GGA-PBEsol gives a (100)-oriented ZrSe2 surface (space group Pca2_1, No. 29) (6.7 Å film) an electron affinity of 3.39 eV. Experiment gives ZrSe2 (P-3m1) an electron affinity of 5.02 eV ((001) face, photoemission threshold minus known band gap). LDA gives a thin (11-20)-oriented layer of ScKSe2 (about 14 Å thick (on the ordered crystal's own axes), with Ag for the outermost K) an electron affinity of 4.41 eV. GGA-PBEsol gives a (110)-oriented Ta2Ca2O7 surface (space group C2/m, No. 12) (5.4 Å film) an electron affinity of 2.92 eV. MS0 gives the (100) surface of Rb2MgHF3 (space group Immm) (10.1 Å film) an electron affinity of 0.64 eV. r²SCAN gives a (100)-oriented CdNa2GeO4 surface (space group I-4, No. 82) (10.3 Å film) an electron affinity of 4.04 eV. r²SCAN gives a (100)-oriented AlIn2N3 surface (space group I-4m2, No. 119) (8.4 Å film) an electron affinity of 4.51 eV. rVV10 gives a sheet of CrSeI (space group Pmmn) (3 layers) an electron affinity of 5.29 eV. HISS+SOC gives the (100) surface of SrMg2Sn2 (space group P4/nmm) (7.1 Å film) an electron affinity of 2.81 eV. r2SCAN+D3(BJ) predicts that an isolated sheet of ZrHfS4 (space group C2/c, No. 15) (2 layers) has an electron affinity of 5.23 eV. r²SCAN gives a (11-20)-oriented ZnCd2BeS4 surface (space group R3m, No. 160) (9.6 Å film) an electron affinity of 3.80 eV. r²SCAN predicts that the (001) surface of GdP5 (space group P21/m) (15.5 Å film) has an electron affinity of 4.69 eV. BEEF-vdW predicts that a (11-20) film of ZnSnSbBi (about 9 Å thick (on the ordered crystal's own axes), with P for the outermost Bi) has an electron affinity of 4.62 eV.